Simulation summary

[r2SCAN meta-GGA] BaCuP [P-6m2], at T = 300 K: κ_lat = 4.3 W m⁻¹ K⁻¹, isotopically pure lattice thermal conductivity = 4.4 W m⁻¹ K⁻¹, phonon thermal conductivity κph in grains of size 100 nm = 2.9 W m⁻¹ K⁻¹, lattice thermal diffusivity = 2.5 mm²/s, CV = 1.70 MJ/(m³ K), heat-capacity-weighted phonon–phonon linewidth in per cent of frequency = 2.7
[r²SCAN+rVV10] wurtzite cadmium(II) telluride, at T = 300 K: κ_lat = 3.9 W m⁻¹ K⁻¹, isotopically pure lattice thermal conductivity = 4.0 W m⁻¹ K⁻¹, phonon thermal conductivity κph in grains of size 100 nm = 2.1 W m⁻¹ K⁻¹, lattice thermal diffusivity = 3.4 mm²/s, CV = 1.17 MJ/(m³ K), heat-capacity-weighted phonon–phonon linewidth in per cent of frequency = 3.0; vs lab value: CdTe (F-43m): thermal conductivity 7.5 W/(m K) (300 K)
[r2SCAN meta-GGA] CuPtPS2 [Cmc2_1], at T = 300 K: κ_lat (a axis) = 23 W m⁻¹ K⁻¹, κph ∥ b = 7.0 W m⁻¹ K⁻¹, κL,c = 16 W m⁻¹ K⁻¹
[r²SCAN+rVV10] BaYTe2F [P4/mmm], at 300 K: κ_lat (a axis) = 2.3 W m⁻¹ K⁻¹, κph ∥ b = 2.3 W m⁻¹ K⁻¹, κL,c = 4.7 W m⁻¹ K⁻¹
[r²SCAN+rVV10] InGeTe3 [R-3], at T = 600 K: κ_lat (a axis) = 1.1 W m⁻¹ K⁻¹, κph ∥ b = 1.1 W m⁻¹ K⁻¹, κL,c = 0.37 W m⁻¹ K⁻¹
[r²SCAN+rVV10] Ba2MgAs2 [Cmc2_1], at T = 600 K: κ_lat = 1.1 W m⁻¹ K⁻¹, isotopically pure lattice thermal conductivity = 1.1 W m⁻¹ K⁻¹, phonon thermal conductivity κph in grains of size 100 nm = 0.82 W m⁻¹ K⁻¹, lattice thermal diffusivity = 0.83 mm²/s, CV = 1.27 MJ/(m³ K), heat-capacity-weighted phonon–phonon linewidth in per cent of frequency = 4.0
[r²SCAN+U] Ba2FeO3F [P4/nmm], at T = 300 K: κ_lat (a axis) = 5.1 W m⁻¹ K⁻¹, κph ∥ b = 5.1 W m⁻¹ K⁻¹, κL,c = 2.0 W m⁻¹ K⁻¹
[r2SCAN meta-GGA] BaB2S4 [P2_1/c], at T = 300 K: κ_lat = 2.2 W m⁻¹ K⁻¹, isotopically pure lattice thermal conductivity = 2.3 W m⁻¹ K⁻¹, phonon thermal conductivity κph in grains of size 100 nm = 1.6 W m⁻¹ K⁻¹, lattice thermal diffusivity = 1.4 mm²/s, CV = 1.58 MJ/(m³ K), heat-capacity-weighted phonon–phonon linewidth in per cent of frequency = 1.6
[r²SCAN+U] MnIn2O4 [Fd-3m], at T = 300 K: κ_lat = 20 W m⁻¹ K⁻¹, isotopically pure lattice thermal conductivity = 20 W m⁻¹ K⁻¹, phonon thermal conductivity κph in grains of size 100 nm = 7.7 W m⁻¹ K⁻¹, lattice thermal diffusivity = 7.9 mm²/s, CV = 2.53 MJ/(m³ K), heat-capacity-weighted phonon–phonon linewidth in per cent of frequency = 1.4
[r²SCAN+rVV10] SrIn2Se4 [Cccm], at T = 600 K: κ_lat = 0.93 W m⁻¹ K⁻¹, isotopically pure lattice thermal conductivity = 0.93 W m⁻¹ K⁻¹, phonon thermal conductivity κph in grains of size 100 nm = 0.77 W m⁻¹ K⁻¹, lattice thermal diffusivity = 0.66 mm²/s, CV = 1.41 MJ/(m³ K), heat-capacity-weighted phonon–phonon linewidth in per cent of frequency = 4.5
[r²SCAN+U+rVV10] NiCo5O12 [P-1], at T = 600 K: κ_lat = 56 W m⁻¹ K⁻¹, isotopically pure lattice thermal conductivity = 56 W m⁻¹ K⁻¹, phonon thermal conductivity κph in grains of size 100 nm = 37 W m⁻¹ K⁻¹, lattice thermal diffusivity = 15 mm²/s, CV = 3.77 MJ/(m³ K), heat-capacity-weighted phonon–phonon linewidth in per cent of frequency = 0.67
[r²SCAN+U] Ba2La2CoTe2O12 [R-3], at T = 600 K: κ_lat = 1.5 W m⁻¹ K⁻¹, isotopically pure lattice thermal conductivity = 1.5 W m⁻¹ K⁻¹, phonon thermal conductivity κph in grains of size 100 nm = 1.3 W m⁻¹ K⁻¹, lattice thermal diffusivity = 0.52 mm²/s, CV = 2.81 MJ/(m³ K), heat-capacity-weighted phonon–phonon linewidth in per cent of frequency = 5.9